First-principles data

We ran PBEsol on chalcopyrite InLiS2 and found that its V/N is 22.4 Å^3/atom. Measurements on InLiS2 (Pna21) find a volume of 22.43 Å³/atom (diffraction). When TlZnSr4 (P4/mmm, tetragonal) is calculated with HSE06, the V/N is 40.2 Å^3/atom. We ran WC on Al and found that its V/N is 16.1 Å^3/atom. Measurements on Al (Fm-3m) find a volume of 16.60 Å³/atom (diffraction). When Y2LiSi2 (P4/mbm) is calculated with r2SCAN+rVV10, the V/N is 21.4 Å^3/atom. We ran HISS on VZnAgO4 (I-4, tetragonal) and found that its V/N is 15.5 Å^3/atom. When ordered Sc0.5Al0.5N (C2/m, monoclinic) (+2% uniaxial strain along [100]) is calculated with PBEsol, the V/N is 10.0 Å^3/atom. When B2 AuZn (Pm-3m) is calculated with PBEsol, the V/N is 15.3 Å^3/atom. Experimentally, it has a volume of 15.48 Å³/atom (diffraction). We ran optB88-vdW on Sc2CsF7 (Cmmm, orthorhombic) and found that its V/N is 15.0 Å^3/atom. When HgNa4Sb2 (R-3m, rhombohedral) is calculated with PET-OMAD-S+D3(BJ) (machine-learned potential), the V/N is 30.7 Å^3/atom. When Au2Nb (I4/mmm, tetragonal) is calculated with vdW-DF3-opt1, the V/N is 17.3 Å^3/atom. In the lab, Au2Nb (P6/mmm) shows a volume of 16.69 Å³/atom (diffraction). When Sc2Cu2STe3 (C2, monoclinic) (+0.5% biaxial strain in the (100) plane) is calculated with optPBE-vdW, the V/N is 24.1 Å^3/atom. We ran SG4 on Al2GeS (I-42d, tetragonal) and found that its V/N is 21.6 Å^3/atom. We ran TM on Co2Al3 (P-3m1, trigonal) and found that its V/N is 13.2 Å^3/atom. When pyrite-type SnO2 (Pa-3) is calculated with PET-MAD-S 1.6 (machine-learned potential), the V/N is 11.0 Å^3/atom. In experiments on SnO2 (P42/mnm), the volume is 11.92 Å³/atom (diffraction). We ran TM on Bi2O2Te (I4/mmm, tetragonal) (+1.6% biaxial strain in the (001) plane) and found that its V/N is 20.3 Å^3/atom. We ran OFR2 on Ge3TaC (Pm-3m, cubic) and found that its V/N is 15.2 Å^3/atom. We ran MS-PBEl on GaBPSb (I212121) and found that its V/N is 19.1 Å^3/atom. When MoP2 (C2/m, monoclinic) is calculated with LDA, the V/N is 14.2 Å^3/atom. We ran PET-OMat-S (machine-learned potential) on Au3YB2 (P6/mmm, hexagonal) and found that its V/N is 15.6 Å^3/atom. We ran r²SCAN on Al4CdP4Se (R3m, rhombohedral) and found that its V/N is 21.8 Å^3/atom. We ran rev-vdW-DF2 on BaAg2As2 (P4/mmm) and found that its V/N is 24.3 Å^3/atom. In the lab, BaAg2As2 (I4/mmm) shows a volume of 23.02 Å³/atom (295 K, diffraction). We ran PET-OMat-S (machine-learned potential) on rhombohedral double perovskite TaBiBa2O6 (-2% biaxial strain in the (10-10) plane) and found that its V/N is 15.9 Å^3/atom. When AlCuNiZr (F-43m, cubic) (-0.75% biaxial strain in the (001) plane) is calculated with EAM (force field), the V/N is 15.0 Å^3/atom. When ordered Sn0.25Ge0.75 (P3m1, trigonal) (-3% uniaxial strain along [11-20]) is calculated with GFN1-xTB (tight binding), the V/N is 25.8 Å^3/atom.